revPBE gives antifluorite magnesium stannide (under +3% shear between [001] and [110]) a mean density of states in a window of roughly ±0.2 eV centred on E_F of 0.087 states/eV per atom. WC predicts that AgCuNiBi (space group F-43m, no. 216) has a mean density of states in a window of roughly ±0.2 eV centred on E_F of 0.345 states/eV per atom and an average band velocity magnitude at E_F of 6.018 10⁵ m/s. DFT (PBE) gives SnSi2 (space group I4/mmm, no. 139) a mean density of states in a window of roughly ±0.2 eV centred on E_F of 0.473 states/eV per atom and an average band velocity magnitude at E_F of 11.71 10⁵ m/s. LAK gives WTa3 (space group P4/mmm, no. 123) a mean density of states in a window of roughly ±0.2 eV centred on E_F of 1.015 states/eV per atom. DFT (PBEsol) gives ordered Si2.5Ge0.5C2 (space group Cm, no. 8) (+1.6% biaxial strain parallel to (001)) a mean density of states in a window of roughly ±0.2 eV centred on E_F of 0.096 states/eV per atom and an average in-plane stress (σ_xx + σ_yy)/2 (tensile > 0) of 5.175 GPa. WC gives bismuth antimonide (space group P63/mmc, no. 194) (remark: doubtful) a mean density of states in a window of roughly ±0.2 eV centred on E_F of 0.445 states/eV per atom. DFT (PBE) predicts that Pb2Si3C3Sn2 (space group R3m, no. 160) has a mean density of states in a window of roughly ±0.2 eV centred on E_F of 0.351 states/eV per atom. DFT (PBEsol) predicts that RhAuPb4 (space group I422, no. 97) has a mean density of states in a window of roughly ±0.2 eV centred on E_F of 0.512 states/eV per atom. DFT-LDA predicts that InB3N4 (space group Pmm2, no. 25) has a mean density of states in a window of roughly ±0.2 eV centred on E_F of 0.123 states/eV per atom. PBE+rVV10L gives SnSeTe (space group P-3m1, no. 164) a mean density of states in a window of roughly ±0.2 eV centred on E_F of 0.476 states/eV per atom. DFT (PBEsol) predicts that Au3CuSn4 (space group P2/m, no. 10) has a mean density of states in a window of roughly ±0.2 eV centred on E_F of 0.340 states/eV per atom. revTPSS predicts that TaVRu2 (space group P4/mmm) (-1.5% biaxial strain in the (001) plane) has a mean density of states in a window of roughly ±0.2 eV centred on E_F of 0.841 states/eV per atom and an average band velocity magnitude at E_F of 3.933 10⁵ m/s. MS2 gives W2MoC3 (space group P-6m2, no. 187) (under uniaxial strain of +2% in the [11-20] direction) a mean density of states in a window of roughly ±0.2 eV centred on E_F of 0.174 states/eV per atom. r2SCAN meta-GGA predicts that Mn2PBr (space group R3m, no. 160) (remark: doubtful) has a mean density of states in a window of roughly ±0.2 eV centred on E_F of 0.820 states/eV per atom and a spin polarization near the Fermi level of 7.89 %. DFT (PBE) gives CoPd (space group Cmmm, no. 65) a mean density of states in a window of roughly ±0.2 eV centred on E_F of 0.963 states/eV per atom, a spin polarization near the Fermi level of -74.61 % and a largest atomic spin magnetic moment of 1.978 μ_B. Experiment gives CoPd (alloy, Fm-3m) an ordered moment of 2 μB (for Co, neutron diffuse scattering). DFT (PBE) predicts that a sheet of Ni2SeTe has a mean density of states in a window of roughly ±0.2 eV centred on E_F of 0.907 states/eV per atom. DFT (PBEsol) gives NbRuCoAl (space group P4mm, no. 99) (under uniaxial strain of +2% in the [001] direction) a mean density of states in a window of roughly ±0.2 eV centred on E_F of 0.803 states/eV per atom, an average band velocity magnitude at E_F of 2.714 10⁵ m/s, a strain energy per atom of 4.291 meV atom⁻¹ and a uniaxial tensile stress (negative in compression) of 4.633 GPa. WC gives Au2PbSnO4 (space group P-3m1) a mean density of states in a window of roughly ±0.2 eV centred on E_F of 0.352 states/eV per atom. DFT (PBE) gives GaAl2BSb4 (space group P3m1) a mean density of states in a window of roughly ±0.2 eV centred on E_F of 0.050 states/eV per atom. r2SCAN+rVV10 gives Nb3Mo3RhAl (space group Pmm2) a mean density of states in a window of roughly ±0.2 eV centred on E_F of 1.163 states/eV per atom. DFT (PBEsol) gives NiAs-type molybdenum mononitride (+0.5% biaxial strain parallel to (0001)) a mean density of states in a window of roughly ±0.2 eV centred on E_F of 0.457 states/eV per atom, an average band velocity magnitude at E_F of 7.043 10⁵ m/s, a strain energy per atom of 0.968 meV atom⁻¹ and an average in-plane stress (σ_xx + σ_yy)/2 (tensile > 0) of 3.353 GPa. DFT (PBEsol) gives CuAu-type NaBi a mean density of states in a window of roughly ±0.2 eV centred on E_F of 0.350 states/eV per atom and an average band velocity magnitude at E_F of 11.27 10⁵ m/s. DFT (PBEsol) predicts that HfWN2 (space group P-6m2, no. 187) has a mean density of states in a window of roughly ±0.2 eV centred on E_F of 0.323 states/eV per atom and an average band velocity magnitude at E_F of 2.842 10⁵ m/s. DFT-LDA predicts that WSb (space group P-6m2) (at 10 GPa) has a mean density of states in a window of roughly ±0.2 eV centred on E_F of 0.868 states/eV per atom and an average band velocity magnitude at E_F of 5.292 10⁵ m/s. DFT (PBEsol) gives Hf2TiNb2N5 (space group Immm) (+2.25% biaxial strain in the (010) plane, other dimensions held) a mean density of states in a window of roughly ±0.2 eV centred on E_F of 0.445 states/eV per atom, a strain energy per atom of 23.97 meV atom⁻¹ and an average in-plane stress (σ_xx + σ_yy)/2 (tensile > 0) of 15.24 GPa. DFT (PBEsol) predicts that NbSiC2 (space group P3m1, no. 156) has a mean density of states in a window of roughly ±0.2 eV centred on E_F of 0.237 states/eV per atom, a Voigt–Reuss–Hill shear modulus of 71.72 GPa, an isotropic Young's modulus in the Voigt–Reuss–Hill (VRH) scheme of 192.7 GPa, an elastic modulus C11 of 349.6 GPa, an elastic modulus C12 of 109.1 GPa and an elastic modulus C13 of 136.6 GPa. WC gives Cd2NF (space group R-3m, no. 166) (under uniaxial strain of +1% in the [0001] direction) a mean density of states in a window of roughly ±0.2 eV centred on E_F of 0.168 states/eV per atom and an average band velocity magnitude at E_F of 2.332 10⁵ m/s. DFT (PBE) predicts that hcp yttrium has a mean density of states in a window of roughly ±0.2 eV centred on E_F of 2.003 states/eV per atom and an average band velocity magnitude at E_F of 2.658 10⁵ m/s. optB88-vdW gives W2AuAl5 (space group P4/mmm, no. 123) (+0.5% biaxial strain parallel to (001)) (remark: doubtful) a mean density of states in a window of roughly ±0.2 eV centred on E_F of 0.191 states/eV per atom. PBE+D3(BJ) gives WTiS2Se2 (space group P3m1) (remark: doubtful) a mean density of states in a window of roughly ±0.2 eV centred on E_F of 0.198 states/eV per atom. DFT (PBE) predicts that AgAl3 (space group P4/mmm, no. 123) (-2% biaxial strain parallel to (001)) (remark: doubtful) has a mean density of states in a window of roughly ±0.2 eV centred on E_F of 0.348 states/eV per atom, an average band velocity magnitude at E_F of 9.797 10⁵ m/s and a strain energy per atom of 8.330 meV atom⁻¹. r2SCAN meta-GGA predicts that B2 AlNi (space group Pm-3m, no. 221) has a mean density of states in a window of roughly ±0.2 eV centred on E_F of 0.402 states/eV per atom and an average band velocity magnitude at E_F of 7.508 10⁵ m/s.